Computed values

Task: estimate the PBE result for tetragonal SrAl2ZrO6 in P4/mmm (at 2 GPa).
Answer: conduction-band effective mass 0.62 m₀

Task: estimate the r2SCAN result for famatinite-type Cu3AsSe4 (-1.5% axial strain in the [001] direction).
Answer: DOS within ~0.2 eV of E_F 0.281 states/eV per atom

Task: estimate the PBEsol result for orthorhombic Ba2SrTi3O9 in Cmmm (-1% isotropic strain within the (001) plane).
Answer: volume 12.1 Å3/atom

Task: estimate the LDA result for trigonal Sr2H3I in P-3m1 (-1% axial strain in the [1-100] direction) (remark: doubtful).
Answer: conduction-band effective mass 0.62 m₀

Q: What does PBEsol give for trigonal trimagnesium dibismuthide in P-3m1 (with the lattice vectors of Mg3Sb2)?
A: The K_0 is 53 GPa.
When unstrained Mg3Bi2 (trigonal CaAl2Si2-type, P-3m1) is measured, the bulk modulus is 37 GPa (300 K, equation of state fit to powder XRD).

Task: estimate the r²SCAN+D3(BJ) result for tetragonal cadmium diiodide in P42/nmc (remark: doubtful).
Answer: volume 41.2 Å3/atom
Measurements on CdI2 (P3m1) find a volume of 35.48 Å³/atom (diffraction).

Task: estimate the PBEsol result for Co2AgCu2 in C2/m (-1% uniaxial strain along [001]).
Answer: volume 12.1 Å3/atom

Q: What does PET-OMat-S (machine-learned potential) give for orthorhombic SrY2CoO5 in Immm (+2.4% isotropic strain within the (001) plane)?
A: The volume is 14.0 Å3/atom.

Task: estimate the PBE+D3(BJ) result for Al2PAs in P3m1 (+3% biaxial strain in the (0001) plane) (remark: without LO-TO splitting).
Answer: highest Γ-point phonon frequency 410 1/cm

Q: What does optB88-vdW give for orthorhombic WMoN2 in Pmma?
A: The theoretical electronic band gap is 0.00 eV.

Q: What does vdW-DF-cx give for trigonal MnFeCo in P3m1 (+0.8% axial strain in the [11-20] direction)?
A: The magnetic moment is 0.07 μB per atom.

Task: estimate the PBEsol result for tetragonal LuNaSSe in I41md (+1.5% axial strain in the [110] direction).
Answer: conduction-band effective mass 0.37 m₀

Q: What does LDA give for trigonal zirconium(IV) selenide in P-3m1?
A: The K_0 is 37 GPa.

Task: estimate the PBE0@PBE result for orthorhombic HfZr3S8 in Amm2.
Answer: theoretical electronic band gap 2.56 eV

Q: What does PET-OMat-S (machine-learned potential) give for beta-quartz silicon(IV) oxide (+4.5% isotropic strain within the (0001) plane)?
A: The volume is 14.4 Å3/atom.
In the lab, unstrained SiO2 (P6222) shows a volume of 13.23 Å³/atom (diffraction).

Q: What does PBEsol give for rhombohedral C3Si2 in R3m (+1.5% isotropic strain within the (0001) plane)?
A: The direction-averaged hole mass m_h (harmonic mean) is 0.603 m₀, the strain energy E_s is 7.582 meV atom⁻¹ and the avg. in-plane stress (+ = tension) is 8.139 GPa.

Q: What does PBE give for Ca2ZrTiO6 in Pmm2?
A: The theoretical electronic band gap is 2.97 eV.

Task: estimate the PBE result for trigonal Te in P3121 (+2% biaxial strain in the (0001) plane, other dimensions held).
Answer: theoretical E_g^dir 0.297 eV
Experimentally, unstrained Te (P3121) has a band gap of 0.33 eV (0 K).

Task: estimate the r2SCAN result for a sheet of GeIn2Te4 (+0.75% biaxial strain in its plane).
Answer: vacuum work function 5.35 eV

Task: estimate the r²SCAN+rVV10 result for trigonal lanthanum lutetium oxide in P3m1 (remark: doubtful).
Answer: direction-averaged hole mass m_h (harmonic mean) 1.166 m₀

Q: What does PBEsol give for hexagonal W4Mo3N7 in P-6m2 (P-6m2 chemical order, 21% hetero-pairs)?
A: The volume is 10.0 Å3/atom.

Task: estimate the r2SCAN result for Ge2HfZrO6 in P4mm.
Answer: direction-averaged hole mass m_h (harmonic mean) 0.747 m₀

Q: What does LDA+U give for trigonal CuGe2SnO5 in P3m1?
A: The DOS within ~0.2 eV of E_F is 0.198 states/eV per atom.

Q: What does GFN1-xTB (tight binding) give for trigonal Ge5Si in P-3m1?
A: The lowest optical phonon frequency at Γ (imaginary shown as negative) is 34.12 1/cm.